Computed values

Ta3Si3C4Ge2 (P3m1), at 20 GPa by GGA-PBE → volume 13 Å³ per atom
ordered SrHf0.5Ti0.5O3 (Fm-3m), +0.8% biaxial strain in the (001) plane by GGA-PBE → volume 13 Å³ per atom
ordered Hf0.25Zr0.5Ti0.25Si (Pm), +0.8% biaxial strain in the (100) plane by MACE-MPA-0 (machine-learned potential) → volume 17 Å³ per atom
CsRbSnF6 (P3m1), +2% biaxial strain in the (10-10) plane by DFT-LDA → volume 16 Å³ per atom
antimony (Pm-3m) by GGA-PBEsol → volume 29 Å³ per atom; vs measured: volume 31.55 Å³/atom (diffraction)
Ga2AlPSb2 (P3m1), +1.5% biaxial strain in the (0001) plane by PET-MAD-S 1.6 (machine-learned potential) → volume 27 Å³ per atom
Zr3CN2 (C2/m) by PET-OMAD-S (machine-learned potential) → volume 12 Å³ per atom
Mn2HgTe3 (I-4m2) by PET-OMat-S (machine-learned potential) (remark: not the ground state) → volume 34 Å³ per atom
Cu3TaAs2I2 (Cmm2), +1.5% biaxial strain in the (010) plane by GGA-PBEsol → volume 24 Å³ per atom
TlAuNSb (R3m), at 3 GPa by PET-OMat-S (machine-learned potential) → volume 22 Å³ per atom
V2SnPbH2 (Pmm2) by GGA-PBEsol → volume 13 Å³ per atom
ordered Sn0.2Ge0.8Te (Cm), +1.2% uniaxial strain along [100] by PET-OMAD-S (machine-learned potential) → volume 27 Å³ per atom
zinc orthotellurate (R3) by GGA-PBEsol → volume 11 Å³ per atom; vs measured: Zn3TeO6 (C2/c): volume 11.32 Å³/atom (293 K, diffraction)
SrPbHf2O6 (I-42m) by DFT-LDA → volume 13 Å³ per atom
TiMo7 (Im-3m) by SevenNet-0 (machine-learned potential) → volume 16 Å³ per atom
SiGe2P4 (P2_1/m) by MACE-MPA-0 (machine-learned potential) → volume 23 Å³ per atom
Fe4Ni (Fmmm) by EAM (force field) → volume 11 Å³ per atom
wurtzite indium phosphide, at 1.5 GPa by Vashishta (force field) → volume 25 Å³ per atom; vs measured: InP (F-43m) at ambient pressure: volume 25.27 Å³/atom (diffraction)
ordered Hf0.5Ti0.5C (Pmmn) by SevenNet-l3i5 (machine-learned potential) → volume 11 Å³ per atom
NiAs-type manganese mononitride by PET-OMat-S (machine-learned potential) (remark: not the ground state) → volume 8 Å³ per atom
NiSnNb2O8 (C2/m), -0.5% biaxial strain in the (001) plane by PET-OMat-S (machine-learned potential) → volume 14 Å³ per atom
Cs2LiSbCl6 (P4/mmm) by DFT-LDA → volume 28 Å³ per atom
ZnSiP2 (Pmm2) by GGA-PBE → volume 19 Å³ per atom
NaFe2O3 (P-3m1), -0.75% uniaxial strain along [1-100] by MACE-MPA-0 (machine-learned potential) (remark: not the ground state) → volume 11 Å³ per atom; vs measured: unstrained NaFe2O3 (P-3m1): volume 10.42 Å³/atom (diffraction)